Calculated properties

HSE06 gives LiYAsH (P4/nmm) a theoretical energy band gap of 0.00 eV. r²SCAN+rVV10 predicts that Ca5P3H(10-12) (#193) has a surface energy of 0.89 J m-2. r2SCAN gives NiAs-type CrSe (P63/mmc) a G of 22 GPa and a modulus of elasticity of 61 GPa. diffusion Monte Carlo on cohesion (with LDA's fixed nodes) gives Al4SbAs3 (#215) an E_coh (DMC) of 3.66 eV atom⁻¹. r2SCAN gives X2-Sc2SiO5 a calculated density of 3.51 g/cm^3, a signed distance to the hull of all other phases (positive above) of 15 meV per atom and an E_coh of 6.92 eV atom⁻¹. Experiment gives Sc2SiO5 (C2/c) a density of 3.52 g/cm³ (monoclinic C2/c, single crystal). r2SCAN predicts that the (10-1) surface of Rh4SiAs3 (Pm) has a surface energy of 1.25 J m-2. r²SCAN+rVV10 gives InCaI3 (#63) a volume of 38.9 A^3/atom. r2SCAN gives Rh6FeB3 (#36) a G of 73 GPa and a modulus of elasticity of 199 GPa. r²SCAN+D4 predicts that C2F6(001) (#12) has a valence band maximum below the vacuum level of 9.77 eV. r²SCAN+U predicts that CuV3O8 (P-1) has a volume of 12.5 A^3/atom. diffusion Monte Carlo on cohesion (with LDA's fixed nodes) gives SrB2S4 (#14) an E_coh (DMC) of 4.75 eV atom⁻¹. HSE06 gives gamma-Fe2SiO4 (Fd-3m) a site magnetic moment (max.) of 3.50 μB, a μ_0M of 0.00 T and a magnetic energy difference ΔE = E_other − E_FM (lowest-energy other order) of -6 meV per magnetic atom. Measurements on Fe2SiO4 (olivine, Pnma) find an ordered moment of 4.27 μB (for Fe, 40 K, neutron powder diffraction). r2SCAN predicts that GaFe15Ge4 (#123) has a G of 71 GPa and a modulus of elasticity of 188 GPa. r2SCAN gives LaB3O6 (C2/c) an E_f of -2.98 eV atom⁻¹. r²SCAN+rVV10 predicts that zinc-blende InP (F-43m) has a G of 33.9 GPa and a modulus of elasticity of 87.7 GPa. In experiments on it, the shear modulus is 33 GPa and the Young's modulus is 89 GPa. HSE06 predicts that Fe3Yb2O7 (#194) has a theoretical energy band gap of 0.00 eV. r²SCAN+rVV10 predicts that AlNi2Ca (#194) has a calculated density of 4.32 g/cm^3, a signed distance to the hull of all other phases (positive above) of 55 meV per atom, an E_coh of 4.27 eV atom⁻¹ and an electronic density of states at the Fermi level N(E_F) of 0.58 per eV per atom. HSE06 predicts that Sb4SiS8 (#216) has a theoretical energy band gap of 1.59 eV. r2SCAN gives ScMnO3 (#185) a G of 79 GPa and a modulus of elasticity of 209 GPa. r2SCAN gives IrNiO4 (#13) a G of 97 GPa and a modulus of elasticity of 244 GPa. r²SCAN+rVV10 predicts that MgTe2O5 (#60) has a K_0 of 69 GPa. r2SCAN gives the (100) surface of Ag2PbGeS4 (Ama2) a valence band maximum below the vacuum level of 5.08 eV. r²SCAN+rVV10 predicts that Zr5As2Te4 (#166) has a G of 34 GPa and a modulus of elasticity of 85 GPa. derived from DFT (r²SCAN) predicts that SrS3 (#41) has a band gap of the r2SCAN starting point for G0W0 of 1.38 eV. the RPA on the volume (on PBEsol's orbitals) predicts that NaK2Cl3 (#164) has an equilibrium volume V_0 within the random phase approximation (RPA) of 27.86 A^3/atom. r²SCAN+rVV10 predicts that (C6H16O2N2)(HI2O6)(IO3) (#4) has a K_0 of 26 GPa. r2SCAN predicts that Al2IrO6 (P42/mnm) has a site magnetic moment (max.) of 0.35 μB, a μ_0M of 0.00 T, an abs(P(E_F)) of 0.00 % and a magnetic energy difference ΔE = E_other − E_FM (lowest-energy other order) of -14 meV per magnetic atom. r2SCAN predicts that AlFe8Nb3 (#156) has a net magnetic moment μ of 0.00 μ_B/atom. r2SCAN gives AlBi3Sb2O11 (#7) a G of 70 GPa and a modulus of elasticity of 174 GPa. r2SCAN predicts that Sr2TlSbO6(10-14) (#148) has a surface energy of 1.11 J m-2. r2SCAN predicts that Cu3Au-type Pt3Mn has an E_f of -0.52 eV atom⁻¹. PBEsol+DMFT at 600 K, paramagnetic predicts that Fe7Si4O16 (#14) (remark: probably too wide) has a theoretical energy gap of the paramagnetic state from dynamical mean-field theory of 4.15 eV.